First-principles data

rVV10 predicts that GdAg2 (I4/mmm, No. 139) (remark: in its own antiferromagnetic order) has a magnetic moment of 0.0 μB per atom.

G0W0@r2SCAN predicts that rock salt vanadium(II) oxide (Fm-3m, No. 225) (r2SCAN+U relaxed structure) has a computed band gap of 2.3 eV.

RPBE predicts that KInSe2 (C2/c, No. 15) has a lattice constant a of 11.949 Å, a lattice constant b of 11.928 Å, a lattice constant c of 16.399 Å and a cell angle β of 100.38 degrees.

HSEsol gives YCl3 (C2/m) a lattice constant a of 6.889 Å, a lattice constant b of 11.909 Å, a lattice constant c of 6.760 Å and a cell angle β of 108.97 degrees. In the lab, YCl3 (C2/m) shows a = 6.92, b = 11.94, c = 6.44 Å (diffraction, on the paper's own axes).

r2SCAN+D3 gives BaNd2Ti3O10 (P21/m) (remark: it relaxed far from the starting structure) a volume of 13 Å³ per atom. In experiments on it, the volume is 12.99 Å³/atom (diffraction).

RPA gives ceria (CeO2) (Fm-3m) (on the r2SCAN structure) a bulk modulus of 201 GPa. Experimentally, it has a bulk modulus of 202 GPa (cubic fluorite, high-pressure powder XRD).

PBEsol-1/2 predicts that Tl2TeI6 (P21/c, No. 14) (structure relaxed with r2SCAN+rVV10) has a computed band gap of 2.2 eV. When it is measured, the optical gap is 1.47 eV (optical).

HSE gives alpha-VIr (Cmmm) a spin moment of V of 0.81 μB.